compound & symmetry & case & functional & remark & result & lab value \\
\hline
ScAgCuAl & F-43m & - & PET-MAD-S 1.6 (machine-learned potential) & - & bulk modulus 92 GPa & - \\
Sn3Ge3Se2Te4 & Cm & at 3 GPa & PBE0 & - & theoretical smallest direct gap 0.802 eV & - \\
In4SnO8 & C2/m & -0.8% uniaxial strain along [001] & r2SCAN+rVV10 & - & energy relative to the unstrained cell 0.307 meV/atom; uniaxial stress, positive in tension -0.857 GPa & - \\
In₃GaP₂Sb₂ & #160 & - & SevenNet-0 (machine-learned potential) & - & volume 29.6 Å³ per atom & - \\
YAlN₂ & #12 & - & PET-OMAD-S (machine-learned potential) & - & volume 13.7 Å³ per atom & - \\
Ba₂AuAl₂ & #166 & - & HSE12 & - & elastic constant C11 67.26 GPa; elastic constant C12 25.72 GPa; elastic constant C13 2.75 GPa; elastic constant C33 30.60 GPa; elastic constant C44 -5.56 GPa & - \\
CaLa₂SnO₆ & #146 & - & PBEsol & - & elastic constant C13 66.93 GPa; elastic constant C33 105.2 GPa; elastic constant C44 55.97 GPa; Poisson's ratio (Hill average) 0.287; longitudinal speed of sound in a polycrystal 5.366 km/s; transverse speed of sound in a polycrystal 2.933 km/s & - \\
InGaBi2S2 & Cm & - & rVV10 & without LO-TO splitting & top optical phonon 260 cm⁻¹ & - \\
Be₃MgSeTe₃ & #160 & -2.4% uniaxial strain along [0001], other dimensions held & GFN1-xTB (tight binding) & - & lowest optical phonon at the zone centre (negative if imaginary) 47.07 cm⁻¹ & - \\
CoIrGe₂ & #31 & - & r2SCAN-L & - & energy of formation -0.19 eV per atom & - \\
ZnHg₄S₄Te & #82 & - & HSE06 & - & theoretical band gap 0.67 eV & - \\
Ti₃TaN & #221 & - & PBEsol & - & Poisson's ratio (Hill average) 0.286; longitudinal speed of sound in a polycrystal 6.324 km/s; transverse speed of sound in a polycrystal 3.460 km/s; elastic Debye temperature 475.8 K & - \\
MgZnO₂ & #129 & 4 + 4 superlattice & evGW@r2SCAN & - & theoretical band gap 4.52 eV & MgZnO2 (alloy, P63mc): band gap 4.5 eV (film) \\
Rb₃YBr₆ & #148 & - & DSH & - & theoretical band gap 7.66 eV & - \\
Li₃PO₄ & #121 & - & optB86b-vdW & - & volume 9.7 Å³ per atom & Li3PO4 (Pnma): volume 9.89 Å³/atom (diffraction) \\
BaZn₂AlSn & #107 & - & HSE06 & without LO-TO splitting & top optical phonon 259 cm⁻¹ & - \\
GaAl2P2As & P3m1 & -1% uniaxial strain along [11-20] & PBEsol & - & volume 21.0 Å³ per atom & - \\
SrAgBi & #109 & - & r2SCAN & without LO-TO splitting & top optical phonon 146 cm⁻¹ & - \\
CaGe₂Zn₂ & #139 & - & r2SCAN+SOC & - & energy of formation -0.37 eV per atom & - \\
Co₂HfSi₂ & #139 & +3% biaxial strain in the (100) plane & BLYP & - & volume 14.4 Å³ per atom & - \\
CoAg₂Cu & #123 & - & LDA & - & net moment 0.43 μB per atom & - \\
Ga₅AlAs₄Sb₂ & #156 & - & CAM-B3LYP & - & theoretical smallest direct gap 2.896 eV & - \\
Hf₂PtS₅Se & #156 & -1% uniaxial strain along [1-100] & r2SCAN+D3(BJ) & - & lowest optical phonon at the zone centre (negative if imaginary) 20.87 cm⁻¹ & - \\
ZrTi₃S₈ & #1 & - & mBJ & - & mean electron mass 0.89 electron masses & - \\